Calculated properties

Compound & Symmetry & Case & Functional & Remark & Result & lab value \\
\hline
rhombohedral MgSnAs₂ & #160 & ε_[11-20] = -1.5%, uniaxial & PET-MAD-S 1.6 (machine-learned potential) & - & strain energy Es 1.132 meV atom⁻¹; σ (uniaxial, tension positive) -0.888 GPa & - \\
Sn3Si5 & Cm & -1.2% uniaxial strain along [100] & PBE & doubtful & DOS near EF (about ±0.4 eV) 0.101 states/eV per atom & - \\
rhombohedral LiAgCl₂ & #160 & - & PET-OMat-S+D3(BJ) (machine-learned potential) & without LO-TO splitting & top zone-centre optical mode 368 cm⁻¹ & - \\
orthorhombic RuCoPtSi₆ & #63 & - & PBE & - & mass per unit volume 6.562 g cm⁻³; mean NN distance 2.394 Å; cell parameter a 5.501 Å; cell parameter along the b axis 17.65 Å; c-axis length 5.459 Å & - \\
orthorhombic AlInB₂Sb₄ & #16 & - & PBEsol & - & mass per unit volume 6.556 g cm⁻³; mean NN distance 2.511 Å; cell parameter a 3.280 Å; cell parameter along the b axis 6.701 Å; c-axis length 7.497 Å; B-site bond length averaged over the 6 nearest neighbours 2.677 Å & - \\
hexagonal CoCd₈In₃ & #186 & - & PBE & - & magnetic moment 0.01 μB/atom & - \\
rhombohedral CuMgSe₂ & #160 & ε_[0001] = -1%, uniaxial & PET-OMat-S (machine-learned potential) & - & strain energy Es 0.365 meV atom⁻¹; σ (uniaxial, tension positive) -0.514 GPa & - \\
hexagonal Re & #194 & ε_[0001] = +1%, uniaxial & PET-MAD-S 1.6 (machine-learned potential) & - & strain energy Es 2.162 meV atom⁻¹; σ (uniaxial, tension positive) 4.721 GPa & - \\
double perovskite Cs₂NaBiI₆ & - & +0.75% (111) biaxial strain & PW91 & - & calculated direct band gap 2.382 eV & - \\
Cs2NaI3 & P-3m1 & - & RPBE+D3 & - & lowest zone-center optical phonon frequency (negative if imaginary) 34.39 cm⁻¹ & - \\
wurtzite ZnS & P63mc & +1% biaxial strain in the (0001) plane & PBE & - & V/N 20.5 Å^3/atom & unstrained ZnS (P63mc): volume 19.81 Å³/atom (diffraction) \\
In3Al2N4Sb & Cm & - & r2SCAN & - & DOS near EF (about ±0.2 eV) 0.102 states/eV per atom & - \\
monoclinic Ta₄Co₇Cu & #12 & - & PBE & - & DOS near EF (about ±0.4 eV) 1.326 states/eV per atom & - \\
tetragonal ordered Ga₀.₇₅Al₀.₂₅As & #121 & ε_[100] = +3%, uniaxial & PBEsol+D3 & - & V/N 23.1 Å^3/atom & - \\
orthorhombic ordered Mg₀.₂₅Zn₀.₇₅O & #38 & ε_[010] = -3.6%, uniaxial & PBEsol & - & calculated direct band gap 1.073 eV & Mg0.25Zn0.75O (alloy, P63mc): band gap 3.83 eV (film, optical absorption) \\
Ga2AlN3 & P-3m1 & at 8 GPa & r2SCAN & - & cell parameter a 2.915 Å; c-axis length 7.146 Å; mass per unit volume 6.584 g cm⁻³; mean NN distance 2.051 Å; Ga-site bond length averaged over the 6 nearest neighbours 2.080 Å & - \\
tetragonal Rb₂ScAgBr₆ & #123 & ordering with P4/mmm symmetry, 67% of pairs unlike & PBEsol & doubtful: it includes the strain energy of another functional's geometry & energy per atom referenced to the Fm-3m atomic arrangement 17.66 meV atom⁻¹ & - \\
rhombohedral ordered Hf₀.₅Ti₀.₅C & #166 & - & PBE & - & V/N 11.4 Å^3/atom & - \\
trigonal Zn₆SSe₃Te₂ & #156 & 3 GPa & PBE & - & direction-averaged hole mass mh (harmonic mean) 0.237 m_e & - \\
monoclinic GePb₃C₃Sn & #6 & -2% (100) biaxial strain & PBEsol & - & distance from lead to the furthest atom in its first coordination sphere 2.578 Å; out-of-plane strain normal to (100) 1.399 % & - \\
cubic K₂AgGaH₆ & #225 & 6 GPa & PBEsol & - & cell parameter a 7.512 Å; mass per unit volume 4.103 g cm⁻³; mean NN distance 2.004 Å; min. H–1NN distance 1.829 Å; distance from hydrogen to the furthest atom in its first coordination sphere 1.927 Å; volume change -8.956 % & - \\
rhombohedral Al₃Ga₂P₄As & #160 & - & GFN1-xTB (tight binding) & without LO-TO splitting & top zone-centre optical mode 400 cm⁻¹ & - \\
cubic Mn₃ZnN & #221 & -2% (001) biaxial strain & PBE & - & calculated electronic band gap 0.00 eV & - \\
orthorhombic Fe₃Co₅ & #38 & -2.4% (001) biaxial strain & PBEsol & - & maximum atom-resolved spin moment 2.359 μB; mean in-plane stress (negative in compression) -5.525 GPa & - \\
rhombohedral Ti₄HfCN₄ & #160 & ε_[11-20] = -2%, uniaxial & PET-MAD-S 1.6 (machine-learned potential) & - & V/N 10.0 Å^3/atom & - \\
tetragonal HfTa₂C₃ & #139 & - & MACE-MPA-0 (machine-learned potential) & - & lowest zone-center optical phonon frequency (negative if imaginary) 125.6 cm⁻¹ & - \\
hexagonal Li₈GeO₆ & #185 & ε_[1-100] = +4.5%, uniaxial & r2SCAN & - & calculated electronic band gap 4.28 eV & - \\
orthorhombic Pb₃Sn₃STe₅ & #47 & - & PBE & - & calculated electronic band gap 0.00 eV & - \\
purple gold (AuAl₂) & - & ε_[111] = -0.5%, uniaxial & optB88-vdW & - & V/N 19.0 Å^3/atom & unstrained AuAl2 (Fm-3m): volume 18.00 Å³/atom (diffraction) \\
rhombohedral Co₃NiSi₈ & #166 & ε_[11-20] = -0.5%, uniaxial & GFN1-xTB (tight binding) & - & V/N 13.9 Å^3/atom & - \\
rhombohedral ordered Hf₀.₄Zr₀.₆N & #166 & - & PBEsol & doubtful: it includes the strain energy of another functional's geometry & E_f -2.17 eV per atom & - \\
orthorhombic ordered MoSe₀.₅Te₁.₅ & #44 & - & PBE & doubtful & effective mass of electrons 0.55 m_e & - \\